Computed values

According to DFT (r2SCAN), Nb₃Rh [Fm3̄m, no. 225] (remark: without LO-TO splitting) has a highest-frequency Γ mode without LO–TO splitting of 227 cm-1.
According to DFT (PBEsol), La₂NbVO₈ [I4̄m2, no. 119] has a polycrystalline transverse sound velocity of 2.644 km/s and a θD^el of 355.2 K.
At the TPSS level, Zr₂Se [P6₃/mmc, no. 194] ((112̄0) plane strained biaxially by +1.5%, remaining dimensions unchanged) shows an electronic density of states near the Fermi level (within about 0.2 eV) of 0.552 states/eV per atom.
At the DFT (PBEsol) level, KGeF₃ [P2₁/m, no. 11] (remark: doubtful) shows an electron band mass of 4.30 mₑ.
At the HSEsol level, niobium disilicide [Cmcm, no. 63] (remark: without LO-TO splitting) shows a highest-frequency Γ mode without LO–TO splitting of 454 cm-1.
At the WC level, TiTaSb [I4/mmm, no. 139] shows a calculated band gap of 0.00 eV.
At the DFT (r2SCAN) level, AlGa₃SbAs₃ [Pm, no. 6] shows a D_calc of 4.991 g/cm^3, an avg. NN distance rNN of 2.477 angstrom, an a-axis lattice constant of 6.724 angstrom, a b of 4.083 angstrom, a lattice parameter c of 7.062 angstrom and a conventional unit-cell parameter β of 90.01 degrees.
According to AFQMC, cubic perovskite magnesium titanium trioxide has a K0 of 208 GPa. Experiment gives MgTiO3 (R-3) a bulk modulus of 161 GPa (single crystal, high-pressure single-crystal X-ray diffraction).
According to r2SCAN+SOC, MgZr₂Ta [Cmmm, no. 65] has an electronic density of states near the Fermi level (within about 0.2 eV) of 0.900 states/eV per atom and a mean magnitude of the group velocity on the Fermi surface of 2.816 10⁵ m/s.
At the PBE0-1/3 level, c-boron nitride (uniaxial strain ε = -1% along [111]) shows a calculated band gap of 7.23 eV. Experiment gives unstrained BN (zinc blende, F-43m) a band gap of 6.1 eV (indirect).
At the DFT (r2SCAN) level, TaNiGe [P6₃mc, no. 186] shows an electrical resistivity at 300 K of 35.6 μΩ·cm.
According to TM, Al4CN2O [I-42m] (at 9 GPa) has a calculated smallest valence-to-conduction band gap at the same k-point of 2.501 eV.
At the DFT (LDA) level, Sc2SbAsO6 [R3m] (-1.6% biaxial strain in the (10-10) plane) shows a cell volume per atom of 13.7 A^3/atom.
According to DFT (PBEsol), SrPtCuZn [R3m] has a basal-plane ρλ of 12.34 10⁻¹⁶ Ω m², an out-of-plane (c-axis) ρλ product of 39.03 10⁻¹⁶ Ω m², a Poisson's ratio (Hill) of 0.310, a longitudinal wave speed cL in a polycrystal of 3.535 km/s, a polycrystalline transverse sound velocity of 1.857 km/s and a θD^el of 224.3 K.
At the HISS level, ZnSc₂SnN₄ [I4̄, no. 82] shows an electron band mass of 0.52 mₑ.
At the DFT (r2SCAN) level, MgHgZn3Te5 [R3m] shows a hole conductivity effective mass (directional harmonic mean) of 0.251 mₑ.
At the hybrid DFT (HSE06) level, MgGa₄ [I4/m, no. 87] shows an electronic density of states near the Fermi level (within about 0.2 eV) of 0.324 states/eV per atom.
At the MACE-MPA-0 (machine-learned potential) level, SrMgAuAg [R3m, no. 160] shows a ΔHf of -0.49 eV per atom.
According to SOGGA, CdAgCu [I4mm, no. 107] has a cell volume per atom of 15.7 A^3/atom.
According to DFT (r2SCAN), Ba₂Al₃InO₈ [P3, no. 143] has a ΔHf of -2.97 eV per atom.
According to hybrid DFT (HSE06), Y6MoO12 [R-3] (+3% uniaxial strain along [11-20], other dimensions held) has a calculated smallest valence-to-conduction band gap at the same k-point of 3.744 eV.
At the DFT (r2SCAN) level, tungsten monosulfide [P6̄m2, no. 187] shows an electronic density of states near the Fermi level (within about 0.2 eV) of 0.817 states/eV per atom and a mean magnitude of the group velocity on the Fermi surface of 5.788 10⁵ m/s.
According to DFT (r2SCAN), BeCd₃Se₄ [I4̄2m, no. 121] has a static k value of 9.9.
At the hybrid DFT (HSE06) level, TiPdAu [I4mm, no. 107] shows a K0 of 180 GPa.
At the DFT (r2SCAN) level, ordered AlP₀.₄Sb₀.₆ [I4̄m2, no. 119] shows a cell volume per atom of 25.6 A^3/atom.
At the DFT (PBEsol) level, Mg₄HgZnO₆ [C2/m, no. 12] shows an electron band mass of 0.28 mₑ.
According to DFT (r2SCAN), VTl₂F₄ [I4/mmm, no. 139] has an a-axis lattice constant of 4.133 angstrom, a lattice parameter c of 13.99 angstrom, a D_calc of 7.442 g/cm^3, an avg. NN distance rNN of 2.280 angstrom, a minimum first-shell distance around V of 2.064 angstrom and a maximum first-shell V–neighbour separation r_max of 2.067 angstrom.
According to EAM (force field), ZrTiPd [P4/nmm, no. 129] (+0.8% biaxial strain parallel to (001)) (remark: doubtful: it relaxed to a cell whose proportions differ from the given one's by over 8%) has a cell volume per atom of 19.0 A^3/atom.
At the Hartree-Fock level, Zn3V2O8 [P-1] (at 10 GPa) (remark: without LO-TO splitting) shows a highest-frequency Γ mode without LO–TO splitting of 1054 cm-1.
At the DFT (LDA) level, InGaAlSb₂As [Cc, no. 9] shows an InGaAlAs₃–InGaAlSb₃ mixing energy (Cc endmembers as reference) of 6.349 meV atom⁻¹.
At the DFT (r2SCAN) level, MgHg₃RhNi [C2/m, no. 12] shows an electronic density of states near the Fermi level (within about 0.2 eV) of 0.420 states/eV per atom.
According to r2SCANh, BaNiO3 [P63mc] (+2% biaxial strain in the (0001) plane, other dimensions held) has a calculated band gap of 2.76 eV.